Calculated properties

Compound & Space group & Case & Theory & Remark & Result & measured \\
\hline
cubic Mg$_3$Y$_2$As$_4$ & P$\bar{4}$3m & (001) plane strained biaxially by -0.75% & MACE-MPA-0 (machine-learned potential) & - & volume 29 Å³/atom & - \\
PdSn & Pnma & -0.5% biaxial strain in the (010) plane & PBEsol & - & density of states within about 0.2 eV of the Fermi level 0.238 states/eV per atom; energy relative to the unstrained cell 0.188 meV/atom; mean in-plane stress, positive in tension -0.446 GPa & - \\
orthorhombic PbMgCdSn$_2$S$_5$ & Fmm2 & I4mm site ordering, fraction of unlike pairs = 0% & PBEsol & doubtful: it includes the strain energy of another functional's geometry & energy relative to the I4mm order with 40% unlike pairs 4.799 meV/atom & - \\
Mg4HfSnO8 & C2/m & - & PBEsol & - & computed smallest direct gap 3.065 eV & - \\
trigonal YScInN$_3$ & P3m1 & - & GW (G₀W₀@PBE) & - & computed band gap 2.0 eV & - \\
monoclinic H$_2$MnO$_2$ & C2/m & - & LDA & - & largest spin moment on one atom 4.792 μB & H2MnO2 (P-3m1): ordered moment = 4.95 μB (powder, for Mn, low-temperature magnetic structure determination) \\
Ta2O5 & Pmmn & +0.75% biaxial strain in the (001) plane & PBEsol & without LO-TO splitting & highest zone-center phonon 963 cm-1 & - \\
trigonal Al$_3$P$_2$As & P3m1 & with the lattice vectors of Ga$_3$P$_2$As & PBEsol & - & lowest optical phonon at the zone centre (negative if imaginary) 73.01 cm⁻¹; mean electronic relative permittivity 8.669 & - \\
MoSSe & P-6m2 & -2.4% uniaxial strain along [1-100], other dimensions held & CHGNet 0.3.0+D3(BJ) (machine-learned potential) & - & lowest optical phonon at the zone centre (negative if imaginary) 18.02 cm⁻¹ & - \\
SnGe3Se2Te2 & Pm & -3% biaxial strain in the (001) plane & rev-vdW-DF2 & - & longest distance from Se to its first shell of neighbours 3.064 Å; strain normal to the (001) plane 0.939 % & - \\
orthorhombic HfVO$_4$ & Pmn2$_1$ & - & PET-OMat-S (machine-learned potential) & - & shear modulus (Hill average) 47.73 GPa; Young's modulus (Hill average) 129.5 GPa; energy relative to the P21/c structure 3.86 meV/atom; Poisson's ratio (Hill average) 0.356; longitudinal speed of sound in a polycrystal 5.839 km/s; transverse speed of sound in a polycrystal 2.759 km/s & - \\
cubic Zn$_3$Sb$_2$ & Pn$\bar{3}$m & P = 4.5 GPa & WC & - & computed band gap 0.0 eV & - \\